Simulation summary

Crystal; Symmetry; Case; Theory; Remark; Result; expt.
orthorhombic SbSBr; Pnma, orthorhombic; +2% biaxial strain in the (010) plane; PET-OMAD-S+D3(BJ) (machine-learned potential); -; "energy relative to the unstrained cell 3.136 meV/atom; mean in-plane stress, positive in tension 1.005 GPa"; -
orthorhombic V4Ti4CN7; Amm2, orthorhombic; -; r2SCAN+rVV10; doubtful; net moment 0.21 μB/atom; -
Pb2ZrSnO6; P4/mmm; -; PBE; -; "elastic constant C33 271.0 GPa; elastic constant C44 69.86 GPa; Poisson's ratio (Hill average) 0.282; longitudinal speed of sound in a polycrystal 5.547 km/s; transverse speed of sound in a polycrystal 3.056 km/s; elastic Debye temperature 417.5 K"; -
trigonal VBr2; P-3m1, trigonal; on the lattice of VI2; LDA (VWN); -; net moment 1.00 μB/atom; -
orthorhombic Fe7Mn; Cmmm, orthorhombic; -; LDA (VWN); -; net moment 1.91 μB/atom; -
antiperovskite PbCa3O; -; at 1 GPa; PET-OMAD-S (machine-learned potential); -; "shear modulus (Hill average) 46.91 GPa; Young's modulus (Hill average) 112.4 GPa; elastic constant C11 112.2 GPa; elastic constant C12 36.98 GPa; elastic constant C44 54.37 GPa; Poisson's ratio (Hill average) 0.198"; -
orthorhombic ScBSb2; Amm2, orthorhombic; -; CHGNet 0.3.0 (machine-learned potential); -; volume 22.0 Å³/atom; -
beta-V2Mn2O7; C2/m, monoclinic; +2% biaxial strain in the (100) plane; B3LYP; -; largest spin moment on one atom 4.440 μB; unstrained V2Mn2O7 (alpha, triclinic, P-1): ordered moment 5.19 μB (single crystal, for Mn, 4 K, single-crystal neutron diffraction refinement)
Ta3SiC4; P-43m; +1% uniaxial strain along [001]; r2SCAN; -; "density 9.723 g/cm³; mean distance to the nearest neighbour 1.986 Å; shortest distance from Ta to its first shell of neighbours 2.092 Å; longest distance from Ta to its first shell of neighbours 2.093 Å; mean transverse strain -0.362 %"; -
orthorhombic IrCoRuSi6; Imm2, orthorhombic; -; LDA; doubtful: it includes the strain energy of another functional's geometry; energy of formation -0.50 eV/atom; -
rhombohedral InNa; R-3m, rhombohedral; -; PBEsol; -; "density of states within about 0.2 eV of the Fermi level 0.462 states/eV per atom; mean Fermi velocity 8.906 10⁵ m/s"; -
monoclinic ordered CoGe0.5Si0.5; P21, monoclinic; +4.5% uniaxial strain along [100]; PBE; -; "energy relative to the unstrained cell 13.09 meV/atom; uniaxial stress, positive in tension 7.479 GPa"; -